First-principles data

Q: What does PBEsol give for ScNbO4 (P-4m2) (at 6 GPa)?
A: The lowest ω_opt(Γ) (< 0 if imaginary) is -128.4 cm-1 and the direction-averaged optical dielectric constant is 6.889.

Task: estimate the rigid-ion Morse (force field) result for GeSiO4 (Cmmm) (on the lattice of SnSiO4).
Answer: lowest ω_opt(Γ) (< 0 if imaginary) -229.0 cm-1

Task: estimate the PBEsol result for Mg2ZnO3 (P-3m1, trigonal) (-0.75% (0001) biaxial strain).
Answer: lowest ω_opt(Γ) (< 0 if imaginary) 144.9 cm-1, direction-averaged optical dielectric constant 3.697, directionally averaged long-wavelength refractive index 1.923 and optical anisotropy Δn (ne − no) -0.016

Task: estimate the PBE+D3(BJ) result for Sb2STe2 (R3m, rhombohedral) (P = 1.5 GPa).
Answer: lowest ω_opt(Γ) (< 0 if imaginary) 55.96 cm-1

Task: estimate the vdW-DF2 result for Mg2SSe (P-4m2, tetragonal).
Answer: lowest ω_opt(Γ) (< 0 if imaginary) 125.3 cm-1

Q: What does PBEsol give for Ba2TiSnO6 (Amm2, orthorhombic) (+0.8% axial strain in the [100] direction)?
A: The lowest ω_opt(Γ) (< 0 if imaginary) is 94.54 cm-1, the direction-averaged optical dielectric constant is 5.144 and the directionally averaged long-wavelength refractive index is 2.268.

Task: estimate the PET-MAD-S 1.6+D3(BJ) (machine-learned potential) result for SnGeO4 (Cmmm) (-0.8% uniaxial strain along [100]).
Answer: lowest ω_opt(Γ) (< 0 if imaginary) 129.3 cm-1

Q: What does EAM (force field) give for Fe5Co2 (C2/m, monoclinic)?
A: The lowest ω_opt(Γ) (< 0 if imaginary) is 145.7 cm-1.

Task: estimate the PBE result for pyrite-type TiO2 (Pa-3).
Answer: lowest ω_opt(Γ) (< 0 if imaginary) -258.0 cm-1

Task: estimate the PET-OMAD-S (machine-learned potential) result for ZnHgSTe (R3m, rhombohedral).
Answer: lowest ω_opt(Γ) (< 0 if imaginary) 29.84 cm-1

Q: What does LDA give for GaAlSb2 (P3m1, trigonal) (-1.5% (11-20) biaxial strain)?
A: The lowest ω_opt(Γ) (< 0 if imaginary) is 37.37 cm-1.

Q: What does PBE give for Ga5P4As (I-4m2, tetragonal)?
A: The lowest ω_opt(Γ) (< 0 if imaginary) is 68.37 cm-1.

Q: What does EAM (force field) give for hcp Ag (P63/mmc) (+0.75% biaxial strain in the (0001) plane)?
A: The lowest ω_opt(Γ) (< 0 if imaginary) is 79.77 cm-1.

Q: What does PBE give for Nb2CN (R-3m, rhombohedral)?
A: The lowest ω_opt(Γ) (< 0 if imaginary) is 163.0 cm-1.

Task: estimate the r2SCAN result for BaTiO3 (Pm-3m) (on the lattice of SrTiO3).
Answer: lowest ω_opt(Γ) (< 0 if imaginary) 115.3 cm-1

Task: estimate the PET-OMat-S (machine-learned potential) result for TaVCSi (R3m, rhombohedral).
Answer: lowest ω_opt(Γ) (< 0 if imaginary) 137.5 cm-1

Task: estimate the MACE-MPA-0 (machine-learned potential) result for Ag2ZnO4 (I4_1/amd, tetragonal) (at the lattice parameters of Cu2ZnO4).
Answer: lowest ω_opt(Γ) (< 0 if imaginary) 22.60 cm-1

Task: estimate the PBE+D3(BJ) result for Ga4TeSe2S (P3m1, trigonal) (-3.6% equibiaxial strain in (0001), other strain components zero).
Answer: lowest ω_opt(Γ) (< 0 if imaginary) 23.29 cm-1

Q: What does PBEsol give for Al6P5N (P31m, trigonal)?
A: The lowest ω_opt(Γ) (< 0 if imaginary) is 108.9 cm-1, the direction-averaged optical dielectric constant is 8.473 and the directionally averaged long-wavelength refractive index is 2.911.

Task: estimate the PBE result for NiAu7 (Fm-3m, cubic).
Answer: lowest ω_opt(Γ) (< 0 if imaginary) 34.69 cm-1

Q: What does PBE give for zinc-blende ZnTe (-2% (110) biaxial strain)?
A: The lowest ω_opt(Γ) (< 0 if imaginary) is 172.4 cm-1.

Q: What does r2SCAN give for Ba2LaNbO6 (C2/m, monoclinic) (-2.4% (001) biaxial strain)?
A: The lowest ω_opt(Γ) (< 0 if imaginary) is 88.28 cm-1.

Task: estimate the PBEsol result for AlIn3 (Pm-3m, cubic).
Answer: lowest ω_opt(Γ) (< 0 if imaginary) 52.30 cm-1

Q: What does PBE give for Ca2ScTaO6 (P4/mmm, tetragonal)?
A: The lowest ω_opt(Γ) (< 0 if imaginary) is -137.0 cm-1.

Task: estimate the GFN1-xTB (tight binding) result for 2H-WSSe (remark: doubtful: it relaxed to a cell whose proportions differ from the given one's by over 8%).
Answer: lowest ω_opt(Γ) (< 0 if imaginary) 23.44 cm-1

Q: What does PET-OMat-S (machine-learned potential) give for Pb5C4Ge (Imm2, orthorhombic)?
A: The lowest ω_opt(Γ) (< 0 if imaginary) is 43.19 cm-1.

In the lab, PbTiO3 (P4mm) shows an electronic permittivity of 6.25 and a refractive index of 2.668 (ceramic, at 633 nm, 300 K, ellipsometry).
Task: estimate the r2SCAN result for cubic perovskite PbTiO3.
Answer: lowest ω_opt(Γ) (< 0 if imaginary) -172.9 cm-1, direction-averaged optical dielectric constant 7.586, directionally averaged long-wavelength refractive index 2.754 and optical anisotropy Δn (ne − no) 0.000

Q: What does PBEsol give for NaYbTe2 (R-3m, rhombohedral)?
A: The lowest ω_opt(Γ) (< 0 if imaginary) is 94.76 cm-1, the direction-averaged optical dielectric constant is 7.748, the directionally averaged long-wavelength refractive index is 2.784 and the optical anisotropy Δn (ne − no) is -0.463.

Q: What does rigid-ion Morse (force field) give for MgSiO3 (C2/m, monoclinic)?
A: The lowest ω_opt(Γ) (< 0 if imaginary) is -167.0 cm-1.

Q: What does LDA give for Sc2InN3 (P-3m1) (+3% biaxial strain in the (0001) plane)?
A: The lowest ω_opt(Γ) (< 0 if imaginary) is 114.5 cm-1 and the direction-averaged optical dielectric constant is 9.712.

Task: estimate the PET-MAD-S 1.6 (machine-learned potential) result for InAlAsSb (Pmm2, orthorhombic) (+0.5% (001) biaxial strain).
Answer: lowest ω_opt(Γ) (< 0 if imaginary) 58.97 cm-1

Task: estimate the PBEsol result for Co2CuAl2 (I4/mmm, tetragonal).
Answer: lowest ω_opt(Γ) (< 0 if imaginary) 135.9 cm-1